With r²SCAN, we obtain for HfSe12Sn5 (C2, #5) a mean electronic dielectric constant ε_∞ of 5.500 and a direction-averaged n(0) of 2.345.

Calculations on thortveitite-type cadmium pyrovanadate with optB88-vdW (remark: doubtful: it includes the strain energy of another functional's geometry) yield an enthalpy of formation of -2.3 eV atom⁻¹.

Calculations on CaHg3La2 (P4/mmm, #123) with r²SCAN yield a lowest zone-center optical phonon frequency (negative if imaginary) of 41.66 cm⁻¹.

With DD-RSH-CAM+SOC, we obtain for Cs2O2S2W (C2/c, #15) (-1.5% biaxial strain in the (001) plane) a calculated bandgap energy of 5.0 eV.

With EAM (force field), we obtain for AuNi (P4/nmm, #129) (at 2 GPa) (remark: doubtful: it relaxed to a cell whose proportions differ from the given one's by over 8%) a mean atomic volume of 14 Å^3/atom.

Calculations on Be4O3Te (P-43m, #215) with RPA@r2SCAN (remark: doubtful: the cell and its end members may not have kept one structure) yield an energy relative to the composition-weighted average of BeTe and BeO in their F-43m forms of 795.4 meV/atom.

With HSE06, we obtain for PtTa2 (I4/mcm, #140) an electronic density of states near the Fermi level (within about 0.2 eV) of 0.481 states/eV per atom.

With PET-OMat-S (machine-learned potential), we obtain for AgCu3MgSc (R3m, #160) a Hill shear modulus of 38.42 GPa, an aggregate Young's modulus Y (VRH) of 101.1 GPa, a max. Γ phonon freq. (computed cell) of 282.5 cm⁻¹, an energy relative to the composition-weighted average of MgScCu4 and MgScAg4 in their F-43m forms of 24.17 meV/atom, a VRH Poisson's ratio of 0.315 and a longitudinal sound velocity v_l (polycrystalline) of 4.710 km/s.

With r²SCAN, we obtain for Ge2O6Zr (P-31m, #162) (+6.75% shear strain between [11-20] and [0001]) a static dielectric constant κ of 25.

As measured, O2RbSc (P63/mmc) has a volume of 14.63 Å³/atom (diffraction). With MS0, we obtain for O2RbSc (P6_3/mmc, #194) a mean atomic volume of 15 Å^3/atom.

With r2SCAN+rVV10, we obtain for AuNi3 (Pm-3m, #221) an enthalpy of formation of 0.1 eV atom⁻¹.

With PBEsol, we obtain for Al2CaZn2 (I4/mmm, #139) a resistivity ρ at 300 K of 8 μΩ·cm.